When Ta5Mo3 (P4/mmm, no. 123) is calculated with r²SCAN, the mean atomic volume is 17.0 Å³/atom.

When Ta4Ir3 (P6/mmm, no. 191) is calculated with GGA-PBEsol, the mean atomic volume is 16.2 Å³/atom.

We ran SevenNet-l3i5+D3(BJ) (machine-learned potential) on Se2Br (C2/m, no. 12) (remark: doubtful: it relaxed to a cell whose proportions differ from the given one's by over 8%) and found that its mean atomic volume is 25.6 Å³/atom.

We ran r²SCAN on TaNb2CN2 (P-3m1, no. 164) and found that its mean atomic volume is 10.9 Å³/atom.

We ran LDA on InSe (I4/mmm, no. 139) and found that its mean atomic volume is 23.5 Å³/atom.

When TiSnS2Se2 (Cm, no. 8) (uniaxial strain ε = -1.6% along [010]) is calculated with r2SCAN+D3(BJ), the mean atomic volume is 22.8 Å³/atom.

We ran MACE-MPA-0 (machine-learned potential) on calcite-type NiCO3 (uniaxial strain ε = +1% along [1-100]) (remark: not the ground state) and found that its mean atomic volume is 9.2 Å³/atom. In the lab, unstrained NiCO3 (R-3c) shows a volume of 9.05 Å³/atom (diffraction).

We ran PET-OMat-S (machine-learned potential) on HfMnC (P-62m, no. 189) (-0.8% equibiaxial strain in (0001)) and found that its mean atomic volume is 11.1 Å³/atom.

When Nb2AuAl (I4/mmm) is calculated with vdW-DF3-opt1, the mean atomic volume is 16.6 Å³/atom.

When RbNiO6I (P312, no. 149) is calculated with r²SCAN, the mean atomic volume is 15.3 Å³/atom.

When Fe3PtPd4 (Pmmm, no. 47) is calculated with GGA-PBEsol, the mean atomic volume is 13.7 Å³/atom.

We ran rev-vdW-DF2 on SnGeBi4Te8 (Cm, no. 8) (uniaxial strain ε = +1.5% along [010]) and found that its mean atomic volume is 33.6 Å³/atom.